Simulation summary

ordered CdS0.75Se0.25 (space group Pmn21, #31) | HSEsol | theoretical max. energy gap near EF 1.865 eV | theoretical energy gap between occupied and unoccupied states 1.865 eV
SiC (space group P3m1), Li substituting for Si (site 5 of 5), 1 in 35 | DFT (r2SCAN) | theoretical max. energy gap near EF 1.165 eV | theoretical energy gap between occupied and unoccupied states 0.756 eV; vs experiment: undoped SiC (2H, P63mc): band gap 3.2 eV
ordered K0.5Na0.5MgBi (space group P4mm, #99) | hybrid DFT (HSE06) | theoretical max. energy gap near EF 0.702 eV | theoretical energy gap between occupied and unoccupied states 0.702 eV
K2LiAlH6 (space group Fm-3m), Ba substituting for K, 1 in 8 | DFT (PBEsol) | theoretical max. energy gap near EF 2.271 eV | theoretical energy gap between occupied and unoccupied states 0.000 eV
GeAs2Te4 (space group R-3m, #166), B-on-Ge substitution, 1/4 substitution | hybrid DFT (HSE06) | theoretical max. energy gap near EF 0.415 eV | theoretical energy gap between occupied and unoccupied states 0.000 eV
β-TeO3, Ru-on-Te substitution, 1/8 substitution | DFT (PBEsol) (remark: doubtful: two programs disagree under PBEsol) | theoretical max. energy gap near EF 0.713 eV; vs experiment: undoped TeO3 (VF3-type rhombohedral (phase I, beta-TeO3), R-3c): band gap 3.25 eV (powder)
KNa2VO4 (space group I-42m, #121), Hg-on-Na substitution, 1/8 substitution | CAM-B3LYP (remark: doubtful) | theoretical max. energy gap near EF 3.947 eV
ordered Hf0.6Ti0.4Se1.6Te0.4, 2D form | HSE12s | theoretical max. energy gap near EF 0.203 eV | theoretical energy gap between occupied and unoccupied states 0.203 eV